First-principles data

[r2SCAN meta-GGA] LiSr2TcO6 (space group P2_1/c, no. 14): mean Bader basin volume (Li) = 2.9 Å³, mean Bader basin volume (Sr) = 15.7 Å³, mean Bader basin volume (Tc) = 8.1 Å³, mean Bader basin volume (O) = 13.1 Å³
[r2SCAN meta-GGA] CsCOF3 (space group P21/c): electrons per atom (filled shells, Cs 5p) = 6.0, band centre from the valence band top (filled shells, Cs 5p) = -5.05 eV, electrons per atom (filled shells, C 2p) = 1.3, band centre from the valence band top (filled shells, C 2p) = -6.62 eV, electrons per atom (filled shells, O 2p) = 4.8, band centre from the valence band top (filled shells, O 2p) = -1.36 eV
[r2SCAN meta-GGA] NiPtZn (space group C2/m, no. 12): plasma frequency = 5.16 eV, rms Fermi velocity = 5.12 ×10⁵ m/s, resistivity times mean free path = 11.9 ×10⁻¹⁶ Ω m², lowest plasma frequency = 4.66 eV, highest plasma frequency = 5.62 eV, resistivity times mean free path along best axis = 11.1 ×10⁻¹⁶ Ω m²
[r2SCAN meta-GGA] Hf2GaSi (space group P2_1/m, no. 11): mean interband ε2 from 800 to 2500 nm = 20
[r²SCAN+rVV10] La2U2Se9 (space group Pmma, no. 51): sizes of spin moments (with spin-orbit coupling, U) = 1.78 μB, net spin moment (with spin-orbit coupling) = 3.55 μB per formula unit
[r²SCAN+U] FeBO3 (iron(III) borate) (space group Pnma, no. 62): formation energy = -2.16 eV/atom
[r2SCAN meta-GGA] ZrCo2Zn (space group P4/mmm, no. 123): formation energy = -0.13 eV/atom
[r2SCAN meta-GGA] Ag10Ge4O13 (space group P-1, no. 2): formation energy = -0.88 eV/atom
[r2SCAN meta-GGA] ThSi2-type BaGe2 (space group I41/amd): volume = 28.2 Å³/atom [measured: volume = 27.76 Å³/atom (diffraction)]
[r²SCAN+U] BaLaCoNbO6 (space group P1): mean Bader charge (Ba) = 1.57 e, mean Bader charge (La) = 2.17 e, mean Bader charge (Co) = 1.42 e, mean Bader charge (Nb) = 2.80 e, mean Bader charge (O) = -1.33 e
[r2SCAN meta-GGA] tetragonal MnCuAs (space group P4/nmm): largest spin moment within a sphere = 3.97 μB [measured: MnCuAs (tetragonal Cu2Sb type, P4/nmm): ordered moment = 3.6 μB (film, for Mn, 300 K, neutron diffraction)]
[r²SCAN with spin–orbit coupling] AgInHfTe3 (space group P21/m): valence spin splitting = 0.00 meV, valence spin splitting coefficient α = 0.00 eV Å, conduction spin splitting = 0.00 meV, conduction spin splitting coefficient α = 0.00 eV Å
[r²SCAN+U+rVV10] KCuCrCl6 (space group C2, no. 5): energy above hull = 35 meV/atom, density = 2.69 g/cm³
[r2SCAN meta-GGA] YScO3 (space group Pnma): mean Bader basin volume (Y) = 12.5 Å³, mean Bader basin volume (Sc) = 8.1 Å³, mean Bader basin volume (O) = 13.5 Å³
[r2SCAN meta-GGA] Ca2RuIrO6 (space group C2/m, no. 12): electrons per atom (filled shells, Ru 4d) = 5.9, band centre from the valence band top (filled shells, Ru 4d) = -3.61 eV, electrons per atom (filled shells, Ir 5d) = 6.7, band centre from the valence band top (filled shells, Ir 5d) = -3.65 eV, electrons per atom (filled shells, O 2p) = 5.0, band centre from the valence band top (filled shells, O 2p) = -4.26 eV
[r²SCAN+rVV10] BaMgCdBi2 (space group P3m1, no. 156): quadrupole coupling size (Mg) = 0.624 MHz, highest NQR line (Mg) = 0.187 MHz, field gradient Vzz (Cd) = -0.38 ×10²¹ V/m², field gradient's asymmetry (Cd) = 0.00